With GFN1-xTB (tight binding), we obtain for GeSi₂ (space group No. 74) a volume of 22.7 Å³ per atom.
Calculations on ScVO4 (space group P2/c) with hybrid DFT (HSE06) yield a volume of 10.2 Å³ per atom. Experiment gives ScVO4 (I41/amd) a volume of 11.72 Å³/atom (diffraction).
Calculations on ReNiB2 (space group Amm2) with hybrid DFT (HSE06) yield a volume of 9.0 Å³ per atom.
With DFT-PBEsol, we obtain for B₂CuPtRh₄Sc₂ (space group No. 139) a volume of 13.5 Å³ per atom.
With GFN1-xTB (tight binding), we obtain for InAl2P3 (space group I-4m2) (+2% biaxial strain in the (001) plane) a volume of 23.4 Å³ per atom.
With r2SCAN+rVV10, we obtain for C₂F₆S (space group No. 11) a volume of 13.0 Å³ per atom.
Calculations on cubic calcium hexafluorozirconate (+2.4% isotropic strain within the (001) plane) with MACE-MPA-0 (machine-learned potential) yield a volume of 21.1 Å³ per atom.
With optB86b-vdW, we obtain for LaScSi (space group No. 129) a volume of 24.6 Å³ per atom.
Calculations on CdSe₄Zn₃ (space group No. 160) (under an applied pressure of 3 GPa) with DFT (r2SCAN) yield a volume of 23.1 Å³ per atom.
With hybrid DFT (HSE06), we obtain for AlCuPt₂ (space group No. 225) a volume of 13.8 Å³ per atom.
With PET-MAD-S 1.6 (machine-learned potential), we obtain for AuRuZn₂ (space group No. 225) a volume of 14.1 Å³ per atom.
With r2SCAN+rVV10, we obtain for rhombohedral boron nitride (under an applied pressure of 3 GPa) a volume of 8.2 Å³ per atom. As measured, BN (F-43m) at ambient pressure has a volume of 5.91 Å³/atom (diffraction).
With DFT (r2SCAN), we obtain for Mo₂N₃Zr (space group No. 187) a volume of 10.6 Å³ per atom.
With PET-OMat-S (machine-learned potential), we obtain for Rb2CsKAg4S4 (space group C2/m) a volume of 28.3 Å³ per atom.
Calculations on AuBrS₂ (space group No. 20) with rev-vdW-DF2 yield a volume of 26.6 Å³ per atom.
Calculations on GaN₃Sc₂ (space group No. 71) (-1.2% isotropic strain within the (001) plane) with SG4 yield a volume of 10.5 Å³ per atom.
With DFT-PBEsol, we obtain for BaMgO₂ (space group No. 129) a volume of 14.8 Å³ per atom.
With DFT-PBEsol, we obtain for BeMg₂Te₅Zn₂ (space group No. 160) (ε_[1-100] = +2.4%, uniaxial) a volume of 29.0 Å³ per atom.
Calculations on KScS2 (space group R-3m) with DFT (r2SCAN) yield a volume of 23.1 Å³ per atom. When it is measured, the volume is 22.76 Å³/atom (292 K, diffraction).
Calculations on Ba2LuPdO6 (space group Fm-3m) with r2SCAN+rVV10 yield a volume of 14.0 Å³ per atom.
With hybrid DFT (HSE06), we obtain for AlInP₂ (space group No. 115) (under an applied pressure of 1 GPa) a volume of 22.7 Å³ per atom.
With rVV10, we obtain for stibnite antimony trisulfide (+3% isotropic strain within the (001) plane) a volume of 26.4 Å³ per atom. In the lab, unstrained Sb2S3 (Pnma) shows a volume of 24.41 Å³/atom (diffraction).
With r2SCAN+rVV10, we obtain for C₂Ge₂Ti₃V (space group No. 156) a volume of 12.8 Å³ per atom.
Calculations on WPd6Zn (space group P4/mmm) with MACE-MPA-0 (machine-learned potential) yield a volume of 15.1 Å³ per atom.
With MACE-MPA-0 (machine-learned potential), we obtain for AlTaO4 (space group C2/m) a volume of 12.2 Å³ per atom. When it is measured, the volume is 11.73 Å³/atom (diffraction).
With DFT (r2SCAN), we obtain for TiZnZr₂ (space group No. 123) a volume of 19.5 Å³ per atom.
With PET-OMAD-S (machine-learned potential), we obtain for CaSe₃Sn₂ (space group No. 71) a volume of 26.3 Å³ per atom.
With MACE-MPA-0 (machine-learned potential), we obtain for C₂TaW (space group No. 25) a volume of 10.8 Å³ per atom.
Calculations on Ag₂Cu (space group No. 139) with DFT (r2SCAN) yield a volume of 15.4 Å³ per atom.
With DFT (LDA), we obtain for SbScSe₃ (space group No. 11) a volume of 25.0 Å³ per atom.
With SCAN+rVV10, we obtain for AsSr₂ (space group No. 139) a volume of 32.4 Å³ per atom.
With PET-OMat-S (machine-learned potential), we obtain for B1 magnesium telluride a volume of 26.6 Å³ per atom. Measurements on MgTe (P63mc) find a volume of 33.00 Å³/atom (diffraction).